Within DFT (PBEsol), Ru5Ga3 (Cmmm, no. 65) is found to have a DOS near E_F (about ±0.2 eV) of 0.740 states/eV per atom, a near-E_F spin polarization of -12.99 % and a maximum local spin moment of 1.313 μB. AlBN2 (Cm, no. 8) (biaxially strained by -0.5% in the (001) plane) was studied in PET-OMat-S (machine-learned potential), where its strain energy per atom equals 0.763 meV atom⁻¹ and its mean in-plane stress σ_∥ (positive = tensile) equals -2.714 GPa. silicon carbide (C2/c, no. 15) was studied in DFT-LDA, where its V/N equals 10 Å³ per atom. Experimentally, SiC (R3m) has a volume of 10.36 Å³/atom (diffraction). AlIn2GaAs2Sb2 (Pmm2, no. 25) was studied in DFT (r2SCAN) (remark: doubtful: it includes the strain energy of another functional's geometry), where its ΔH_f equals -0.3 eV per atom. Cu3Bi3Sn2 (P4mm, no. 99) was studied in PET-OMAD-S (machine-learned potential) (remark: without LO-TO splitting), where its highest optical phonon frequency at Γ equals 132 cm⁻¹. SrPbRu2O6 (Pmn21, no. 31) was studied in hybrid DFT (HSE06), where its magnetic moment equals 0.4 μB/atom. Within DFT-LDA, InGa3Se2S2 (P3m1, no. 156) (P = 4.5 GPa) is found to have a calculated minimum direct band gap of 1.010 eV. Within DFT (PBEsol), Sr2ZrSnO6 (I4/m, no. 87) (biaxially strained by -2% in the (110) plane) is found to have a V/N of 13 Å³ per atom. RuCoPtAg (Pmmm, no. 47) was studied in MACE-MPA-0 (machine-learned potential), where its ΔH_f equals 0.4 eV per atom. Within rev-vdW-DF2, epsilon-titanium hydride (I4/mmm, no. 139) is found to have a lowest zone-center optical phonon frequency (negative if imaginary) of 1100 cm⁻¹. Within HSE06@PBE, InAl2PAs2 (I-4m2, no. 119) (P = 2 GPa) is found to have a calculated minimum direct band gap of 2.046 eV. Within LAK, Pd2Ni2GeSi3 (Pm, no. 6) (biaxially strained by -1.5% in the (001) plane) is found to have a DOS near E_F (about ±0.2 eV) of 0.323 states/eV per atom.